Simulation summary

LDA run on orthorhombic Al2InNiAu2Ti3 (space group Amm2, no. 38) finished: N(E) within ~0.2 eV of EF = 0.854 states/eV per atom
HSE06 run on PbSi5C2 (space group Amm2) finished: N(E) within ~0.2 eV of EF = 0.146 states/eV per atom
r2SCAN+D3(BJ)-ATM run on TiCuAl2 (space group Fm-3m) finished: N(E) within ~0.2 eV of EF = 0.755 states/eV per atom, avg. Fermi velocity vF = 3.074 10⁵ m/s
r2SCAN+D3(BJ) run on tetragonal MnCsAs (space group P4/nmm, no. 129) (remark: not the ground state; doubtful: it relaxed to a cell whose proportions differ from the given one's by over 8%) finished: N(E) within ~0.2 eV of EF = 0.234 states/eV per atom, spin polarisation near the Fermi level = 18.68 %, largest on-site spin moment = 4.411 μB; vs observed: ordered moment = 4.07 μB (powder, for Mn, 10 K, neutron diffraction)
PBEsol run on cubic Cu3PSe4 (space group P-43m, no. 215), -1% (001) biaxial strain finished: N(E) within ~0.2 eV of EF = 0.324 states/eV per atom, energy difference ΔE with respect to the unstrained lattice = 0.858 meV atom⁻¹, average in-plane stress (σxx + σyy)/2 (tensile > 0) = -0.711 GPa
rev-vdW-DF2 run on orthorhombic CdPt3 (space group Cmmm, no. 65), lattice parameters set to Pt3In values finished: N(E) within ~0.2 eV of EF = 0.800 states/eV per atom, avg. Fermi velocity vF = 4.274 10⁵ m/s
PBEsol run on tetragonal Al5CoTi (space group P4/mmm, no. 123) finished: N(E) within ~0.2 eV of EF = 0.397 states/eV per atom
MS-PBEl run on rhombohedral SnCuPTe (space group R3m, no. 160) finished: N(E) within ~0.2 eV of EF = 0.226 states/eV per atom, avg. Fermi velocity vF = 4.233 10⁵ m/s
HSE06 run on orthorhombic MgRh5 (space group Cmmm, no. 65) finished: N(E) within ~0.2 eV of EF = 0.863 states/eV per atom
r2SCAN run on tetragonal PdMo4Si5 (space group P4/mmm, no. 123), lattice parameters set to Ru4PdSi5 values (remark: doubtful) finished: N(E) within ~0.2 eV of EF = 0.860 states/eV per atom
r2SCAN run on tetragonal RhLaGe3 (space group I4mm, no. 107) finished: N(E) within ~0.2 eV of EF = 0.298 states/eV per atom
r2SCAN+D3(BJ) run on trigonal Zn2SrGe2 (space group P-3m1, no. 164) finished: N(E) within ~0.2 eV of EF = 0.476 states/eV per atom